Crystal & Symmetry & System & lab value & Functional & Remark & Result \\
\hline
MnHg$_{4}$Se$_{2}$Te$_{3}$ & Imm2 & - & - & DFT-r2SCAN & not the ground state; without LO-TO splitting & highest optical phonon frequency at Γ 191 cm-1 \\
GaAl5N5P & P3m1 & - & - & DFT-PBEsol & without LO-TO splitting & highest optical phonon frequency at Γ 783 cm-1 \\
InCoIrSc & F$\bar{4}$3m & - & - & PET-OMat-S (machine-learned potential) & - & frequency of the lowest Γ-point optical mode (negative values denote imaginary frequencies) 145.3 cm-1 \\
Sn3ZnSeTe3 & Amm2 & - & - & PET-MAD-S 1.6 (machine-learned potential) & - & volume 31.2 A^3/atom \\
eta-Mn3N2 & I4/mmm & +1.5% biaxial strain in the (001) plane & - & r²SCAN+rVV10 & - & volume 10.7 A^3/atom \\
ScAl2N3 & Cmc21 & - & - & DFT-HSE06 & - & calculated E$_{g}$ (direct) 4.319 eV \\
B3 AlP & - & +2% [110] uniaxial strain & unstrained AlP (F-43m): smallest direct gap 3.62 eV (experimental value from Madelung's handbook) & DFT-PBEsol & - & calculated E$_{g}$ (direct) 2.954 eV \\
PtKRbH$_{2}$ & R3m & - & - & MACE-MPA-0+D3(BJ) (machine-learned potential) & without LO-TO splitting & highest optical phonon frequency at Γ 2079 cm-1 \\
LuFr$_{3}$F$_{6}$ & I4/m & - & - & r²SCAN+D3(BJ) & doubtful & harmonic mean of the directional hole effective masses 7.666 mₑ \\
Zn$_{4}$PbTe$_{2}$Se$_{3}$ & Cm & - & - & HSEsol+SOC & - & effective mass of electrons 0.72 mₑ \\
Ga$_{2}$SrO$_{4}$ & P2$_{1}$/m & in the SrIn$_{2}$O$_{4}$ lattice & - & DFT-PBEsol & - & frequency of the lowest Γ-point optical mode (negative values denote imaginary frequencies) -149.7 cm-1; average ε$_{∞}$ 4.205; orientationally averaged refractive index in the long-wavelength limit 2.050 \\
AgAuSrBa & F$\bar{4}$3m & - & - & PET-OMat-S (machine-learned potential) & - & formation energy per atom -0.48 eV/atom \\
MgHg5Se4Te2 & P3m1 & +1% biaxial strain in the (0001) plane & - & LC-ωPBE & - & calculated E$_{gap}$ 4.18 eV \\
AuAg2Sn & I-4m2 & - & - & PET-OMat-S (machine-learned potential) & - & elastic tensor component C$_{44}$ 21.67 GPa; Voigt-Reuss-Hill Poisson ratio ν$_{VRH}$ 0.411; speed of sound (longitudinal, polycrystalline) 2.929 km/s; polycrystalline transverse sound velocity 1.136 km/s; Debye temperature from elastic constants 142.4 K \\
Ir$_{2}$MoMg & P4/mmm & - & - & WC & - & calculated E$_{gap}$ 0.00 eV \\
InZr$_{2}$N & P6$_{3}$/mmc & +1.5% [0001] uniaxial strain & - & r²SCAN+SOC & - & calculated E$_{gap}$ 0.00 eV \\
beta-Sn & I4$_{1}$/amd & uniaxial [001] strain of +1%, laterally clamped & unstrained Sn (β-Sn, I41/amd): highest zone-centre phonon 132.5 cm⁻¹ (Γ5 mode, neutron scattering) & PET-MAD-S 1.6 (machine-learned potential) & without LO-TO splitting & highest optical phonon frequency at Γ 114 cm-1 \\
Ni$_{2}$HfP$_{2}$ & P$\bar{3}$m1 & - & - & vdW-DF-C09 & - & formation energy per atom -0.88 eV/atom \\
Mo$_{2}$W & P$\bar{1}$ & ε$_{biax}$ = +3% in the (010) plane & - & PET-MAD-S 1.6 (machine-learned potential) & - & frequency of the lowest Γ-point optical mode (negative values denote imaginary frequencies) 99.62 cm-1 \\
ordered Cu$_{2}$CdSi$_{0.5}$Ge$_{0.5}$S$_{4}$ & Pm & - & - & DD-r²SCANH & - & calculated E$_{gap}$ 2.11 eV \\
CuAgSn8 & C222 & - & - & DFT-r2SCAN & - & D(E) averaged from about 0.2 eV below to about 0.2 eV above E$_{F}$ 0.424 states/eV per atom \\
AlGaBP$_{3}$ & P3m1 & external pressure of 8 GPa & - & DFT-r2SCAN & - & unit cell dimension a 3.552 Å; lattice parameter c 8.944 Å; calculated density 3.405 g/cm3; mean NN distance 2.127 Å; shortest P nearest-neighbour distance 1.945 Å; longest P–neighbour distance in the first coordination sphere 2.291 Å \\
Ga$_{4}$N$_{3}$P & Pm & in the Al$_{4}$N$_{3}$P lattice & - & PBEsol+D3(BJ) & - & calculated E$_{gap}$ 0.00 eV \\
Ag$_{2}$SiS$_{2}$Te & Imm2 & - & - & DFT-PBEsol & without LO-TO splitting & highest optical phonon frequency at Γ 536 cm-1 \\